First-principles data

When hexagonal nickel(II) selenide (0001) (P6$_3$/m) (t$_{film}$ = 5.6 Å) is calculated with DFT-r2SCAN, the surface formation energy is 0.49 J m⁻².
When monoclinic Fe$_2$GeNb$_2$Sc$_2$Si$_3$ (Cm) is calculated with DFT-HSE06, the calculated band-gap energy is 0.00 eV.
When a neutral Sr-site vacancy in monoclinic LuNbO$_6$Sr$_2$ (P2$_1$/c) (40-atom cell, chemical potentials of the pure elements) is calculated with DFT-HSE06 (remark: doubtful: it includes the strain energy of another functional's geometry), the formation enthalpy is 10.05 eV.
When trigonal Co$_2$MoRh (11$\bar{2}$0) (P3m1) (t$_{film}$ = 8.0 Å) is calculated with r²SCAN+rVV10 (remark: doubtful: it includes the strain energy of another functional's geometry), the surface formation energy is 2.67 J m⁻².
When As replacing Te (site 1 of 4) in orthorhombic ordered W$_{0.5}$Mo$_{0.5}$Te$_2$ (Pmn2$_1$) (6.25% As substitution) is calculated with r²SCAN+D3(BJ), the density of states within about 0.4 eV of the Fermi energy is 0.270 states/eV per atom.
We ran DFT-HSE06 on Y4AlGa3O12 (P-1) and found that its E$_{form}$ is -3.05 eV atom⁻¹.
When orthorhombic InNOZn (0 1 0) (Pmc2$_1$) (t$_{film}$ = 11.6 Å) is calculated with DFT-PBEsol, the CBM depth below vacuum is 5.24 eV.
When S replacing P (3-fold site) in hexagonal Ni$_{12}$P$_7$Y$_2$ (P$\bar{6}$) (1-in-14 replacement) is calculated with DFT-PBEsol, the density of states within about 0.4 eV of the Fermi energy is 0.559 states/eV per atom.
When a neutral Cl-site vacancy in rhombohedral Ag$_2$Cl$_6$MnPb (R$\bar{3}$) (30-atom supercell) is calculated with PBE0 (remark: doubtful), the calculated largest gap near E$_F$ is 1.687 eV.
When LiGdO2 (Pnma) is calculated with DFT-PBEsol, the average volume per atom is 12.7 Å3/atom.
When orthorhombic ordered La$_2$S$_{0.5}$Se$_{2.5}$ (Immm) is calculated with DFT-r2SCAN, the unit-cell edge length a is 4.361 Å, the unit-cell edge length b is 8.117 Å and the c-axis lattice parameter is 17.81 Å.
Experimentally, undoped Zn3V2O8 (Cmce) has a band gap of 2.96 eV (powder, UV-vis absorption edge with integrating sphere). We ran HSE12 on Au replacing Zn (site 2 of 2) in orthorhombic zinc orthovanadate (Cmce) (1-in-6 replacement) and found that its calculated largest gap near E$_F$ is 2.378 eV, its calculated HOMO-LUMO gap is 2.378 eV, its net μ$_{spin}$ per cell is 1 Bohr magnetons and its largest atomic spin magnetic moment is 0.578 Bohr magnetons.
We ran HLE17 on a (100)-cut slab of AlBiO$_3$ (film thickness ~8 Å, plane indexed on the ordered lattice) and found that its VBM depth below vacuum is 7.05 eV.
We ran DFT (LDA) on a (100) film of Zr2Nb (about 8 Å thick, with Ta for the outermost Nb) and found that its vacuum work function is 3.60 eV.
Measurements on MgSe (Fm-3m) find a formation enthalpy of -293 kJ/mol (powder, tabulated experimental enthalpy). We ran optB88-vdW on NiAs-type magnesium selenide and found that its E$_{form}$ is -1.25 eV atom⁻¹.
We ran HSE06+D3 on a sheet of beta-As2Te3 (R-3m) (1 layer) and found that its VBM depth below vacuum is 5.05 eV.
We ran r²SCAN+rVV10 on tetragonal Fe$_7$Ir (1 0 0) (I4/mmm) (t$_{film}$ = 6.0 Å) and found that its density of states within about 0.2 eV of the Fermi energy is 0.862 states/eV per atom and its largest atomic spin magnetic moment is 3.120 Bohr magnetons.
When a neutral Pd-site vacancy in tetragonal Ca$_2$NPdRh (P4/mmm) (40-atom supercell) is calculated with DFT-r2SCAN (remark: doubtful: the average over energy may be far from the value at the Fermi level itself, and can even change the other way), the density of states within about 0.4 eV of the Fermi energy is 0.400 states/eV per atom.
When orthorhombic Al$_3$Pt$_4$SiSr$_2$ (C222) is calculated with DFT-r2SCAN, the density of states within about 0.4 eV of the Fermi energy is 0.456 states/eV per atom.
When rhombohedral CuNi$_2$Sn$_4$ (R$\bar{3}$m) is calculated with DFT-r2SCAN, the average volume per atom is 18.6 Å3/atom.
When Pd substituting for Zr in ZrO2 (P42/nmc) (1 in 16) is calculated with DFT-PBEsol, the energy of substitution is 10.39 eV.
When triclinic B$_2$Pt$_5$ (P$\bar{1}$) is calculated with DFT-r2SCAN, the unit-cell edge length a is 4.795 Å, the unit-cell edge length b is 5.871 Å and the c-axis lattice parameter is 7.261 Å.
When tetragonal Heusler CoRh$_2$Sb (1 0 0) (t$_{film}$ = 3.9 Å) is calculated with DFT-r2SCAN, the vacuum work function is 4.49 eV.
When Sb replacing Se in orthorhombic ordered CdSe$_{0.5}$Te$_{0.5}$ (Pmc2$_1$) (1-in-8 replacement) is calculated with MS-PBEl (remark: doubtful: the moment doesn't fit the electron count, so bands are partly filled on this k-mesh), the net μ$_{spin}$ per cell is 0.763 Bohr magnetons and the largest atomic spin magnetic moment is 0.153 Bohr magnetons.
When neutral antisite Mo on the W sublattice in trigonal Mo$_2$S$_5$TeW (P3m1) (63-atom cell, chemical potentials of the pure elements) is calculated with rVV10, the formation enthalpy is -0.24 eV.
When trigonal palladium ditelluride (P$\bar{3}$m1) is calculated with r²SCAN+SOC, the density of states within about 0.4 eV of the Fermi energy is 0.481 states/eV per atom.
When neutral antisite Pd on the Sc sublattice in hexagonal In$_4$Pd$_2$Sc$_3$ (P$\bar{6}$) (27-atom supercell) is calculated with HSEsol, the density of states within about 0.4 eV of the Fermi energy is 0.350 states/eV per atom.
When Ge replacing As in monoclinic AsFO (P2$_1$/c) (1-in-8 replacement) is calculated with DFT-r2SCAN (remark: doubtful: it includes the strain energy of another functional's geometry), the energy of substitution is 0.61 eV.
When Sb substituting for Hg (site 3 of 3) in BeHg3S4 (P1) (1 in 12) is calculated with DFT-HSE06, the calculated largest gap near E$_F$ is 1.148 eV and the calculated HOMO-LUMO gap is 0.000 eV.
We ran DFT-PBEsol on Mg5Sn2 (Ibam) and found that its θ$_D$^el is 212.7 K.
When neutral antisite As on the Ga sublattice (site 2 of 5) in trigonal As$_4$Ga$_5$InSb$_2$ (P3m1) (36-atom supercell) is calculated with DFT-PBEsol (remark: doubtful), the net μ$_{spin}$ per cell is 0.372 Bohr magnetons and the largest atomic spin magnetic moment is 0.066 Bohr magnetons.
We ran PET-OMat-S (machine-learned potential) on S replacing Se in tetragonal GaSeZr (P4/nmm) (1-in-8 replacement) and found that its energy of substitution is -0.32 eV.